| formula | space group | system | measured | theory | result |
|---|---|---|---|---|---|
| Nb1 O6 Sr2 Ti1 | P4/mmm | - | - | r²SCAN | DOS within ~0.2 eV of EF 0.185 states/eV per atom |
| lead sulfite (PbSO₃) | P2₁/m | under uniaxial strain of -2% in the [001] direction | unstrained PbSO3 (P21/m): volume 14.77 Å³/atom (diffraction) | GGA-PBEsol | volume per atom 14.3 Å^3/atom |
| K2AgF4 | I4/mmm | -0.75% biaxial strain in the (110) plane | - | vdW-DF-C09 | DOS within ~0.2 eV of EF 0.401 states/eV per atom; strain-induced change in total energy 0.386 meV per atom; direction-averaged in-plane stress σip (positive for tension) -0.413 GPa |
| Au1 In1 Se2 | P3m1 | - | - | MACE-MPA-0 (machine-learned potential) | volume per atom 30.0 Å^3/atom |